Calculated properties

Crystal & Symmetry & Method & Result & observed \\
\hline
MoB2 (molybdenum diboride) & #194 & r²SCAN & mean Bader charge (Mo) 0.96 e; mean Bader charge (B) -0.48 e & - \\
NiCmO3 & #62 & r²SCAN+U & volume 11.2 Å³/atom & - \\
KTl4Cl5 & #71 & r²SCAN+rVV10 & volume 31.8 Å³/atom & - \\
LaIn3 & #221 & r²SCAN & states at the Fermi level per eV per atom of its element (La 5d) 0.66; states at the Fermi level per eV per atom of its element (La 4f) 0.16; states at the Fermi level per eV per atom of its element (In 5s) 0.12; states at the Fermi level per eV per atom of its element (In 5p) 0.35 & - \\
Sr5Si2P & I4/mcm & r²SCAN & mean Bader basin volume (Sr) 22.7 Å³; mean Bader basin volume (Si) 39.6 Å³; mean Bader basin volume (P) 47.6 Å³ & - \\
CaCu9Sn4 & I4/mcm & r²SCAN & energy of formation -0.12 eV/atom & - \\
Se2Br & #12 & r²SCAN+rVV10 & energy of formation -0.04 eV/atom & - \\
Rb2Ti(IO3)6 & #148 & r²SCAN & field gradient Vzz (Rb) 3.12 ×10²¹ V/m²; field gradient's asymmetry (Rb) 0.00; quadrupole coupling size (Rb) 10.1 MHz; highest NQR line (Rb) 5.04 MHz; field gradient Vzz (Ti) -0.185 ×10²¹ V/m²; field gradient's asymmetry (Ti) 0.00 & - \\
Rb2MnBr2Cl2 & #71 & HSE06 & computed least direct gap 4.94 eV & - \\
Li2IrF6 (dilithium hexafluoroiridate) & #136 & r²SCAN & field gradient Vzz (Li) -0.041 ×10²¹ V/m²; field gradient's asymmetry (Li) 0.24; quadrupole coupling size (Li) 0.040 MHz; highest NQR line (Li) 0.020 MHz & - \\
Mg3SnSe4 & I-42m & r²SCAN+rVV10 & hole mass (in the ab plane) 0.57 m_e; hole mass (along c) 13 m_e & - \\
SrMg2PtZn & #107 & r²SCAN & elastic constant (C11) 71.9 GPa; elastic constant (C12) 35.4 GPa; elastic constant (C13) 40.9 GPa; elastic constant (C33) 84.0 GPa; elastic constant (C44) 25.4 GPa; elastic constant (C66) 28.4 GPa & - \\
U2Co3Ge & #194 & r²SCAN & states at the Fermi level per eV per atom of its element (U 6d) 0.28; states at the Fermi level per eV per atom of its element (U 5f) 1.72; states at the Fermi level per eV per atom of its element (Co 3d) 0.49; states at the Fermi level per eV per atom of its element (Ge 4s) 0.014; states at the Fermi level per eV per atom of its element (Ge 4p) 0.20 & - \\
Pd3Tl2Se2 & R-3m & r²SCAN & bulk modulus 54 GPa & - \\
BaCa2Au6 & #71 & r²SCAN & electrons per atom (filled shells, Ba 5p) 6.0; band centre from the Fermi level (filled shells, Ba 5p) -13.80 eV; electrons per atom (filled shells, Au 5d) 9.8; band centre from the Fermi level (filled shells, Au 5d) -4.34 eV & - \\
WAl3 & #12 & r²SCAN & shear modulus 110 GPa; Young's modulus 267 GPa; Poisson ratio 0.22; density 7.35 g/cm³; hydrostatic bulk modulus 156 GPa; universal anisotropy index 0.31 & - \\
CmH2Cl & P-3m1 & r²SCAN+rVV10 & volume 15.3 Å³/atom & - \\
Cu5Au & #65 & r²SCAN & states at the Fermi level per eV per atom of its element (Cu 3d) 0.10; states at the Fermi level per eV per atom of its element (Au 5d) 0.092 & - \\
Ag2Zr(BO3)2 & #12 & r²SCAN shifted to the HSE06 gap & refractive index at long wavelengths 1.93; electronic permittivity 3.73; refractive index at 589 nm 1.97; birefringence at long wavelengths 0.108; birefringence at 589 nm 0.119; Abbe number 33 & - \\
NaLi2NpCl6 & #146 & r²SCAN & computed band gap 1.96 eV & - \\
rock-salt LuTe & Fm-3m & r²SCAN+rVV10 & band centre from the Fermi level (filled shells, Te 5p) -5.11 eV & - \\
CaP2O6 (calcium metaphosphate) & #9 & r²SCAN & volume 12.8 Å³/atom & volume = 12.78 Å³/atom (273 K, diffraction) \\
Nb2CuZn & P4/mmm & r²SCAN & absorption of a small sphere in water (400 to 700 nm) 12 μm²/μm³; absorption of a small sphere in water (700 to 1350 nm) 6.2 μm²/μm³ & - \\
Er2(CO3)3 & #199 & r²SCAN & energy of formation -2.45 eV/atom & - \\
Ba4PdPtBr2 & P2/m & r²SCAN+rVV10 & energy of formation -1.35 eV/atom & - \\
ScPt2Cu & #139 & r²SCAN & electrons per atom (filled shells, Sc 3d) 1.9; band centre from the Fermi level (filled shells, Sc 3d) -3.03 eV; electrons per atom (filled shells, Pt 5d) 9.0; band centre from the Fermi level (filled shells, Pt 5d) -3.37 eV; electrons per atom (filled shells, Cu 3d) 9.7; band centre from the Fermi level (filled shells, Cu 3d) -2.59 eV & - \\
Sn(BF4)F & #9 & r²SCAN+rVV10 & elastic constant (C11) 74.1 GPa; elastic constant (C12) 16.4 GPa; elastic constant (C13) 18.4 GPa; elastic constant (C22) 22.8 GPa; elastic constant (C23) 12.3 GPa; elastic constant (C33) 23.1 GPa & - \\
Hf2PdPtSn2 & #6 & r²SCAN shifted to the HSE06 gap & refractive index at 589 nm (nearly perpendicular to the bc plane) 6.01; refractive index at 589 nm (along b) 6.08; refractive index at 589 nm (at 4° from c) 6.16 & - \\
Tl3AgI5 & #190 & r²SCAN+rVV10 & energy above hull 0.0 meV/atom; cohesive energy 2.51 eV/atom; density 7.22 g/cm³; formation energy with spin-orbit coupling -0.509 eV/atom & - \\
Cs2MgSn3Se8 & #19 & r²SCAN+rVV10 & computed least direct gap 1.65 eV; computed band gap with spin-orbit coupling 1.59 eV & band gap = 1.92 eV (orthorhombic) \\
C12H32O22Yb2 & P-1 & r²SCAN+rVV10 & electron density of states mass 20 m_e; effective density of conduction states at 300 K 2.2e+21 per cm³; distance to the next conduction band of its spin 0.01 eV; distance to the conduction bottom of the other spin 4.30 eV; hole density of states mass 18 m_e; effective density of valence states at 300 K 1.9e+21 per cm³ & - \\
Ba2Fe4CP3 & #38 & r²SCAN & plasma frequency 1.45 eV; rms Fermi velocity 2.10 ×10⁵ m/s; resistivity times mean free path 53.4 ×10⁻¹⁶ Ω m²; lowest plasma frequency 0.92 eV; highest plasma frequency 2.10 eV; resistivity times mean free path along best axis 26.2 ×10⁻¹⁶ Ω m² & - \\